Calculated properties

Formula; Symmetry; System; experimental value; Method; Volume per atom [Å³ per atom]
zinc-blende CdSe; F-43m; -; CdSe (P63mc): volume = 28.05 Å³/atom (diffraction); PBEsol; 28.1
YTl; R3̄m; -; YTl (Pm-3m): volume = 26.39 Å³/atom (diffraction); PBEsol; 26.0
BN; P6̄m2; relaxed from P6̄m2; BN (F-43m): volume = 5.91 Å³/atom (diffraction); rVV10; 9.0
LiF; Fm-3m; -; volume = 8.17 Å³/atom (diffraction); PBE; 8.3
rock-salt ScAs; Fm3̄m; -; volume = 20.39 Å³/atom (diffraction); r2SCAN; 20.5
BeTe; F4̄3m; [111] axis strained uniaxially by +1%; -; PW91; 22.9
TaW₂; P3̄m1; -; -; PBE; 16.7
Ti3CdC; Pm-3m; -; -; r2SCAN; 15.1
rock-salt CsF; Fm-3m; -; volume = 27.11 Å³/atom (diffraction); PBE; 28.5
zinc-blende ZnTe; -; -; volume = 28.22 Å³/atom (diffraction); PBE; 29.3
La3ZnAg2; P-3m1; -; -; r2SCAN; 27.4
ScCu₂Si₂; I4/mmm; -; -; LDA; 13.8
WTiC2; P-6m2; -; -; SevenNet-0 (machine-learned potential); 10.6
B4 ZnO; -; under biaxial strain of +3.6% in the (0001) plane; unstrained ZnO (P63mc): volume = 11.90 Å³/atom (293 K, diffraction); WC; 12.2
wurtzite Si₀.₅Ge₀.₅; -; -; -; PBEsol; 21.2
D022 NbNi₃; -; -; volume = 12.14 Å³/atom (diffraction); PET-OMAD-S (machine-learned potential); 11.9
cubic SrF2; Fm-3m; -; volume = 15.54 Å³/atom (diffraction); LDA; 15.3
K₃IO; Pm3̄m; -; volume = 29.49 Å³/atom (diffraction); PBEsol; 29.2
CsCl-type AgCd; -; -; volume = 18.46 Å³/atom (diffraction); PBEsol; 18.1
ordered K₀.₇₅Na₀.₂₅F; Pm3̄m; -; -; PET-MAD-S 1.6 (machine-learned potential); 17.6
bcc Sn; Im3̄m; -; Sn (I41/amd): volume = 27.05 Å³/atom (diffraction); PBE; 27.4
AuGa₂; Fm3̄m; [001] axis strained uniaxially by +1.2%; unstrained AuGa2 (Fm-3m): volume = 18.57 Å³/atom (diffraction); PBEsol; 18.8
MgGeN₂; P3m1; under biaxial strain of +3% in the (0001) plane; -; PET-OMAD-S (machine-learned potential); 12.5
ordered Sc₀.₅Al₀.₅N; P4/mmm; [110] axis strained uniaxially by -1%; -; CHGNet 0.3.0 (machine-learned potential); 10.1
rock-salt ScS; -; -; volume = 17.23 Å³/atom (diffraction); PBEsol; 17.0
SrPd; Cmcm; -; -; vdW-DF2; 29.5
Mo₃Ag; Pm3̄m; -; -; PET-OMat-S (machine-learned potential); 15.9
TiWN; I4₁md; -; -; PET-OMat-S (machine-learned potential); 12.3
15R-SiC; R3m; -; SiC (P3m1): volume = 10.33 Å³/atom (diffraction); MEAM (force field); 10.4
ordered Ge₀.₇₅Sn₀.₂₅; P4̄m2; -; -; r2SCAN; 25.8
gamma TiAl; -; P = 10 GPa; -; vdW-DF-cx; 14.8
β-NaN₃; -; P = 9 GPa; -; PBEsol; 11.6